Simulation summary

Within r2SCAN, ScAuGe (P6_3mc) is found to have a cell parameter a of 4.325 Å, a lattice constant c of 6.916 Å, a D_calc of 9.324 g/cm^3 and a mean nearest-neighbour distance of 2.677 Å. In experiments on it, a = 4.308, c = 6.846 Å (diffraction).

Within PBEsol, InCu7O4 (P2/m) (+1% uniaxial strain along [001]) is found to have a cell parameter a of 4.259 Å, a cell length b of 5.743 Å, a lattice constant c of 6.899 Å, a D_calc of 6.249 g/cm^3, a mean nearest-neighbour distance of 1.891 Å and a minimum first-shell coordination distance d_min of Cu of 1.830 Å.

Within r2SCAN, tetragonal Ta5Si3 (-1% biaxial strain in the (110) plane) is found to have a cell parameter a of 6.521 Å, a lattice constant c of 11.75 Å, a D_calc of 13.15 g/cm^3, a mean nearest-neighbour distance of 2.546 Å, a minimum first-shell coordination distance d_min of Ta of 2.547 Å and a longest Ta–X distance (X = first-shell neighbor) of 3.188 Å. In experiments on unstrained Ta5Si3 (I4/mcm), the density is 13.06 g/cm³ (X-ray). In experiments on unstrained Ta5Si3 (T2, tetragonal, I4/mcm), a = 6.516 Å.

Within PBEsol, Ta3NbO10 (Amm2) (-0.8% biaxial strain in the (001) plane) is found to have a cell parameter a of 7.084 Å, a cell length b of 7.092 Å, a lattice constant c of 9.534 Å, a D_calc of 5.518 g/cm^3, a mean nearest-neighbour distance of 1.868 Å and a minimum first-shell coordination distance d_min of Ta of 1.865 Å.

An atomically thin sheet of CuNi2I6 was studied in PBE, where its cell parameter a equals 3.864 Å, its cell length b equals 21.18 Å, its mean nearest-neighbour distance equals 2.697 Å and its height difference Δz between the highest and lowest atoms equals 3.429 Å.

Within rev-vdW-DF2, GeSi6C7 (R3m) (at 3 GPa) is found to have a cell parameter a of 2.822 Å, a lattice constant c of 66.11 Å, a D_calc of 3.554 g/cm^3, a mean nearest-neighbour distance of 1.779 Å, a minimum first-shell coordination distance d_min of Si of 1.784 Å and a longest Si–X distance (X = first-shell neighbor) of 2.373 Å.

Within LDA, TiSnS4 (I-4) (+1.5% uniaxial strain along [001]) is found to have a cell parameter a of 5.237 Å, a lattice constant c of 10.34 Å, a D_calc of 3.453 g/cm^3, a mean nearest-neighbour distance of 2.273 Å, a minimum first-shell coordination distance d_min of S of 2.247 Å and a longest S–X distance (X = first-shell neighbor) of 2.404 Å.

Within PBE+D3(BJ), VAsCl (Amm2) (-2.4% uniaxial strain along [001]) is found to have a cell parameter a of 13.28 Å, a cell length b of 3.157 Å, a lattice constant c of 5.025 Å, a D_calc of 5.086 g/cm^3, a mean nearest-neighbour distance of 2.465 Å and a minimum first-shell coordination distance d_min of Cl of 2.360 Å.

wurtzite H4NF (-1% biaxial strain in the (0001) plane) was studied in LDA, where its cell parameter a equals 4.298 Å, its lattice constant c equals 7.132 Å, its D_calc equals 1.078 g/cm^3, its mean nearest-neighbour distance equals 1.146 Å, its minimum first-shell coordination distance d_min of H equals 1.058 Å and its longest H–X distance (X = first-shell neighbor) equals 1.059 Å. Experiment gives unstrained H4NF (hP4, P63mc) a = 4.44 Å. Experiment gives unstrained H4NF (hexagonal, P63mc) a density of 1.009 g/cm³.

Within PBE, Ru2Co2Cu3Al7 (P4mm) (+2.4% biaxial strain in the (001) plane) is found to have a cell parameter a of 3.039 Å, a lattice constant c of 19.98 Å, a D_calc of 6.296 g/cm^3, a mean nearest-neighbour distance of 2.551 Å, a minimum first-shell coordination distance d_min of Ru of 2.526 Å and a longest Ru–X distance (X = first-shell neighbor) of 3.039 Å.

Within PBE, Ru2CuAl6 (C2/m) is found to have a cell parameter a of 8.968 Å, a cell length b of 3.178 Å, a lattice constant c of 9.593 Å, a D_calc of 5.553 g/cm^3, a mean nearest-neighbour distance of 2.607 Å and a cell angle beta (conventional cell) of 110.7 degrees.

Within PBE, Na2Au (I4/mcm) is found to have a cell parameter a of 7.376 Å, a lattice constant c of 5.684 Å, a D_calc of 5.218 g/cm^3 and a mean nearest-neighbour distance of 3.000 Å. As measured, it has a = 7.402, c = 5.511 Å (Fe2B type).

An atomically thin sheet of BN was studied in LDA, where its cell parameter a equals 2.491 Å, its mean nearest-neighbour distance equals 1.438 Å and its height difference Δz between the highest and lowest atoms equals 0.000 Å.

Within r2SCAN, Ti2W2AlC3 (P3m1) is found to have a cell parameter a of 3.048 Å, a lattice constant c of 23.72 Å, a D_calc of 9.165 g/cm^3, a mean nearest-neighbour distance of 2.211 Å, a minimum first-shell coordination distance d_min of C of 2.072 Å and a longest C–X distance (X = first-shell neighbor) of 2.221 Å.

Within r2SCAN, ordered Cd0.5Zn0.5S0.5Se0.5 (P3m1) (+0.75% biaxial strain in the (0001) plane) is found to have a cell parameter a of 4.090 Å, a lattice constant c of 13.39 Å, a D_calc of 4.943 g/cm^3, a mean nearest-neighbour distance of 2.460 Å, a minimum first-shell coordination distance d_min of Zn of 2.329 Å and a longest Zn–X distance (X = first-shell neighbor) of 2.487 Å.

Within PBEsol, PdNiSi2 (Pmn2_1) (+1.2% uniaxial strain along [010]) is found to have a cell parameter a of 3.359 Å, a cell length b of 5.434 Å, a lattice constant c of 5.831 Å, a D_calc of 6.905 g/cm^3, a mean nearest-neighbour distance of 2.335 Å and a minimum first-shell coordination distance d_min of Si of 2.332 Å.

ordered Mg0.25Cd0.5Zn0.25O (Amm2) (-3.6% biaxial strain in the (001) plane) was studied in PBEsol, where its cell parameter a equals 3.249 Å, its cell length b equals 6.480 Å, its lattice constant c equals 10.30 Å, its D_calc equals 5.795 g/cm^3, its mean nearest-neighbour distance equals 2.020 Å and its minimum first-shell coordination distance d_min of O equals 1.965 Å.

CoPdNi2Si8 (Cm) (at 6 GPa) was studied in r2SCAN, where its cell parameter a equals 12.63 Å, its cell length b equals 3.782 Å, its lattice constant c equals 6.626 Å, its D_calc equals 5.392 g/cm^3, its mean nearest-neighbour distance equals 2.292 Å and its minimum first-shell coordination distance d_min of Si equals 2.267 Å.

Within PBEsol, BaHfNi4Al6 (P6/mmm) (-1.2% biaxial strain in the (0001) plane) is found to have a cell parameter a of 5.208 Å, a lattice constant c of 7.994 Å, a D_calc of 6.300 g/cm^3, a mean nearest-neighbour distance of 2.559 Å, a minimum first-shell coordination distance d_min of Al of 2.449 Å and a longest Al–X distance (X = first-shell neighbor) of 2.604 Å.

Within PBE, ordered In0.75Al0.25N (C2/m) (-1% uniaxial strain along [010]) is found to have a cell parameter a of 10.73 Å, a cell length b of 3.188 Å, a lattice constant c of 5.632 Å, a D_calc of 7.478 g/cm^3, a mean nearest-neighbour distance of 2.205 Å and a minimum first-shell coordination distance d_min of In of 2.270 Å.

GdGaO3 (R3c) was studied in PBE, where its cell parameter a equals 5.502 Å, its lattice constant c equals 13.47 Å, its D_calc equals 7.761 g/cm^3 and its mean nearest-neighbour distance equals 2.035 Å.

Within r2SCAN, In4B4As3Sb5 (Pmm2) (-1.5% uniaxial strain along [100]) is found to have a cell parameter a of 3.908 Å, a cell length b of 4.003 Å, a lattice constant c of 24.22 Å, a D_calc of 5.856 g/cm^3, a mean nearest-neighbour distance of 2.386 Å and a minimum first-shell coordination distance d_min of Sb of 2.332 Å.

Within r2SCAN, WCrO6 (P4/mmm) (-3% biaxial strain in the (001) plane) is found to have a cell parameter a of 5.073 Å, a lattice constant c of 3.769 Å, a D_calc of 5.680 g/cm^3, a mean nearest-neighbour distance of 1.789 Å, a minimum first-shell coordination distance d_min of W of 1.848 Å and a longest W–X distance (X = first-shell neighbor) of 1.884 Å.

MgHfTa2O8 (C2) was studied in PBE, where its cell parameter a equals 6.804 Å, its cell length b equals 10.80 Å, its lattice constant c equals 4.942 Å, its D_calc equals 8.516 g/cm^3, its mean nearest-neighbour distance equals 1.952 Å and its cell angle beta (conventional cell) equals 131.9 degrees.